First-principles data

hexagonal TaRu₃ [P6₃/mmc]
functional: LDA (VWN)
calculated bandgap: 0.0 eV

rhombohedral LiSiNO [R3m]
functional: r2SCAN
remark: doubtful
orientationally averaged effective hole mass (harmonic average): 1.843 m_e

tetragonal TiAuSi₂ [P4/mmm], constrained to the TiAuAl₂ lattice
functional: PBEsol
(ρλ)_ab: 12.08 10⁻¹⁶ Ω m²
ρλ figure of merit for c-axis transport: 9.411 10⁻¹⁶ Ω m²

orthorhombic Ba₆PtAg [Amm2]
functional: PET-OMat-S (machine-learned potential)
cell volume per atom: 48 Å³/atom

monoclinic SrSnHgO₂Br₂ [Cm]
functional: r2SCAN
remark: doubtful
orientationally averaged effective hole mass (harmonic average): 1.478 m_e

rhombohedral BaGeF [R-3m]
functional: HSE06
cell volume per atom: 24 Å³/atom

tetragonal TaIrCu₂ [I4/mmm]
functional: vdW-DF
ΔH_f: -0.2 eV atom⁻¹

CuHSe [P-1]
functional: r²SCAN+D3(BJ)
cell volume per atom: 17 Å³/atom

orthorhombic aluminum niobate [Cmmm]
functional: LDA
orientationally averaged effective hole mass (harmonic average): 1.599 m_e

cubic Cs₂CdGeCl₆ [Fm-3m]
functional: vdW-DF3-opt2
calculated minimum direct energy gap: 2.568 eV

1T-HfSe2 [P-3m1]
functional: HSE06+D3(BJ)
calculated bandgap: 1.2 eV
experiment: band gap = 1.1 eV

cubic ScCu₄Al [F-43m]
functional: r²SCAN+rVV10
cell volume per atom: 14 Å³/atom

tetragonal bismuth oxytelluride [I4/mmm]
functional: HSE06
calculated bandgap: 0.3 eV

4H-silver, under uniaxial strain of +2.4% in the [11-20] direction
functional: r²SCAN+D3(BJ)
density of states within about 0.2 eV of the Fermi energy: 0.262 states/eV per atom
⟨v_F⟩: 14.20 10⁵ m/s
energy relative to the unstrained structure: 3.135 meV/atom
axial stress under uniaxial loading (tensile positive): 2.185 GPa

trigonal PtAu₂ [P-3m1]
functional: r²SCAN+rVV10+SOC
calculated bandgap: 0.0 eV

tetragonal B₃N₂P [I-4m2]
functional: rSCAN
m_e*: 0.44 m_e